Simulation summary

Within HSE12, monoclinic SrBiBS₄ (space group C2/m, no. 12) is found to have a calculated smallest direct gap of 2.930 eV and a hole mass (harmonic mean over directions) of 0.595 m_e. Within DFT-HSE06, the (001) facet of cubic cadmium hexafluorozirconate (space group Fm3̄m, no. 225) (t_film = 12.7 Å) is found to have a calculated smallest direct gap of 7.665 eV. Within DFT-HSE06, the (100) facet of tetragonal MgZn₂Te₃ (space group I4̄m2, no. 119) (t_film = 4.4 Å) is found to have a calculated smallest direct gap of 3.199 eV. Rb2NaRhCl6 (space group P-3m1) was studied in LDA (VWN), where its calculated smallest direct gap equals 1.734 eV. Sr2PtNiO6 (space group R-3) was studied in DFT-HSE06, where its calculated smallest direct gap equals 0.896 eV. The (100) facet of tetragonal CaTaNO₂ (space group I4/mcm, no. 140) (t_film = 5.4 Å) was studied in DFT-r2SCAN, where its calculated smallest direct gap equals 2.814 eV. When bulk CaTaNO2 (perovskite, Pnma) is measured, the optical gap is 2.4 eV (powder, from absorption onset wavelength, diffuse reflectance). The (110) facet of tetragonal magnesium boron nitride (space group P4/mmm, no. 123) (t_film = 10.9 Å) was studied in DFT-HSE06, where its calculated smallest direct gap equals 1.883 eV. Heusler TiFe₂Si was studied in r2SCAN+rVV10, where its calculated smallest direct gap equals 0.848 eV. Experiment gives TiFe2Si (full Heusler L2_1, Fm-3m) a band gap of 0.4 eV (film, 300 K, optical absorption).